DFT results

According to r2SCAN meta-GGA, CaBe$_2$Al$_2$N$_4$(130) (P4/m, tetragonal) has an E$_{surf}$ of 1.4 J m⁻². At the r2SCAN meta-GGA level, BaPbAl4O2(BO3)4 (P-1) shows a crystal density of 3.91 g/cc and an E$_{coh}$ of 6.32 eV per atom. According to HSE06 hybrid DFT, Be$_{49}$C$_{17}$N$_{10}$ (F$\bar{4}$3m, cubic) has a theoretical minimum vertical gap between the valence and conduction bands of 3.10 eV. According to HSE06 hybrid DFT, ordered K$_{1.5}$Na$_{0.5}$HfTe$_3$ (C2/m, monoclinic) has a theoretical electronic band gap of 1.8 eV. At the r²SCAN+rVV10 level, Li$_2$Mg$_5$BeIn$_2$Te$_{10}$ (P1, triclinic) shows a net magnetic moment μ of 0.0 μB/atom. At the r²SCAN+rVV10 level, AuHg$_2$(20$\bar{2}$3) (P6$_3$/mmc, hexagonal) (remark: perhaps lowered by a distortion) shows an E$_{surf}$ of 0.5 J m⁻². At the r²SCAN+rVV10 level, Bi$_2$Se$_3$ (Cmcm, orthorhombic) shows a volume of 29 Å³ per atom. As measured, Bi2Se3 (R-3m) has a volume of 28.38 Å³/atom (diffraction). At the r2SCAN meta-GGA level, ordered PbHf$_{0.8}$Zr$_{0.2}$O$_3$ (R3c, rhombohedral) shows a net magnetic moment μ of 0.0 μB/atom.